Calculated properties

PBE0 run on YScInN3 [P3m1], +0.8% biaxial strain in the (10-10) plane finished: calculated minimum direct band gap = 3.863 eV
DFT (LDA) run on magnesia [P42/mnm], at the lattice parameters of ZnO finished: calculated minimum direct band gap = 3.594 eV; vs experiment: unstrained MgO (Fm-3m): band gap = 7.77 eV
WC run on Ga2Al2SnO8 [C2/m], (001) in-plane biaxial strain of +2% finished: calculated minimum direct band gap = 2.612 eV
HSE06@PBE run on GeSiO4 [Cm], (100) in-plane biaxial strain of -1% finished: calculated minimum direct band gap = 6.259 eV
MS2 run on InAlPSb [P3m1] finished: calculated minimum direct band gap = 0.476 eV
PBE0@PBE run on HfSnTe4 [I-4], (001) in-plane biaxial strain of -1.2% finished: calculated minimum direct band gap = 1.849 eV
HSE06@PBE run on calcium fluoride [Fm-3m], (001) in-plane biaxial strain of -2% finished: calculated minimum direct band gap = 9.862 eV; vs experiment: unstrained CaF2 (Fm-3m): smallest direct gap = 12.1 eV (far-UV reflectance)
HSE06@PBE run on Si3GeO8 [C2] finished: calculated minimum direct band gap = 6.738 eV
DFT (LDA) run on ScGaN2 [C2/m], on the lattice of ScInN2 finished: calculated minimum direct band gap = 1.034 eV
DFT (LDA) run on ilmenite-type manganese metagermanate [R-3], -1.2% [0001] uniaxial strain finished: calculated minimum direct band gap = 1.119 eV
HSE06@PBE run on GeSi5C6 [P31m] finished: calculated minimum direct band gap = 3.279 eV
PBE0@PBE run on BiSbSeTe2 [R3m] finished: calculated minimum direct band gap = 0.390 eV
DFT-HSE06 run on orthorhombic barium titanium oxide finished: calculated minimum direct band gap = 4.413 eV; vs experiment: BaTiO3 (tetragonal, P4mm): smallest direct gap = 3.05 eV (single crystal, 298 K, from k^2 extrapolation, optical absorption edge)
DFT-HSE06 run on BiSbS3, two-dimensional crystal finished: calculated minimum direct band gap = 1.914 eV
HSE03 run on Ga3As2N, two-dimensional crystal finished: calculated minimum direct band gap = 1.042 eV
GW (G₀W₀@PBE) run on Al4TeSeS2 [P3m1], under 3 GPa finished: calculated minimum direct band gap = 2.255 eV